formula  symmetry  system  functional  remark  result  measured
MgZnGe2O4  Pm  ordered Pm structure with 42% unlike-atom pairs  r2SCAN  -  V/N 13.6 Å³/atom  -
K8LiAlP4  C2/m  ε_biax = +1.5% in the (010) plane  PBE  -  V/N 37.1 Å³/atom  -
AgBiPI  R3m  -  PBE  -  calculated band gap 0.00 eV  -
L1₂-ordered Pt3Ag  -  -  PBEsol  -  mean carrier speed at the Fermi energy 4.320 10⁵ m/s  -
SrCuF3  P2/m  -  PBE  doubtful  directionally averaged hole effective mass (harmonic mean) 3.912 mₑ  -
Pb2SeTe  R-3m  +1% biaxial strain in the (0001) plane  PBE  -  strain perpendicular to the (0001) plane -1.012 %  -
Sr2LaNbO6  Pmm2  ε_biax = +3% in the (001) plane  PBE0@PBE  -  calculated minimum direct energy gap 4.787 eV  -
PtCu5  Cmmm  +2% [001] uniaxial strain, lateral dimensions fixed  LDA  -  DOS within ~0.2 eV of EF 0.318 states/eV per atom  -
TiSn2GeO8  P-1  -  MACE-MPA-0 (machine-learned potential)  -  V/N 11.4 Å³/atom  -
h-boron nitride  -  +1.6% [1-100] uniaxial strain, lateral dimensions fixed  rev-vdW-DF2  -  electron band mass 0.52 mₑ  -
SrSbBr  Fdd2  -  PET-MAD-S 1.6 (machine-learned potential)  -  bulk modulus B0 28 GPa  -
Ag3HBr2  P-3m1  -  SevenNet-0 (machine-learned potential)  without LO-TO splitting  maximum zone-center phonon frequency (no LO-TO splitting) 369 cm-1  -
GaAl2AsSb2  Pm  applied [010]–[100] shear of +2.25%  GW (G0W0 from PBEsol)  -  calculated minimum direct energy gap 0.978 eV  -
Pb2FeNbO6  Pmm2  spins ferromagnetic  PBEsol  -  unit-cell parameter a 3.918 Å; lattice constant b 8.076 Å; lattice parameter c 4.002 Å; volumetric mass density 8.644 g/cm3; average nearest-neighbour interatomic distance 2.042 Å  PbNb0.5Fe0.5O3 (alloy, rhombohedral perovskite, R3m): density = 8.47 g/cm³ (ceramic, 298 K, X-ray density, X-ray diffraction)
Mg4PbSiO8  F-43m  ε_biax = +3% in the (111) plane  HSE06@PBE  -  calculated band gap 3.05 eV  -
BaCd2P2  P-3m1  +1% biaxial strain in (11-20), no Poisson relaxation  PBE0  -  calculated minimum direct energy gap 1.803 eV  unstrained BaCd2P2 (P-3m1): band gap = 1.51 eV (extrapolated with Varshni's formula, for 0 K, by photoluminescence)
Ge2SSe  P2_1/m  ε_biax = +2.4% in the (001) plane  GW (G0W0 from PBE)  -  calculated band gap 1.47 eV  unstrained Ge2SSe (alloy, Pnma): band gap = 1.38 eV (polarised absorption and photoreflectance)
Ru7Co  Pmmm  +0.8% biaxial strain in the (001) plane  PBE  -  longest center-to-vertex distance in the Co coordination polyhedron 2.704 Å; strain perpendicular to the (001) plane -0.431 %  -
WMoAl10  P312  [1-100] axis strained uniaxially by +1%  PBE  -  average lateral strain -0.203 %  -
GaAlP2  R3m  -2.25% biaxial strain in the (11-20) plane  LDA  -  V/N 19.3 Å³/atom  -
Ta3NbTi2C6  C2  pressurized to 20 GPa  PBEsol  -  DOS within ~0.4 eV of EF 0.295 states/eV per atom  -
BaSrHfZrO6  R-3m  -  HSE06@PBE  -  calculated band gap 5.28 eV  -
Sb2STe2  R3m  ε_biax = -0.5% in the (0001) plane  PET-MAD-S 1.6+D3(BJ) (machine-learned potential)  -  V/N 29.4 Å³/atom  -
Ca2SeTe  R-3m  ε_biax = -1% in the (10-10) plane  PET-OMAD-S (machine-learned potential)  -  V/N 27.7 Å³/atom  -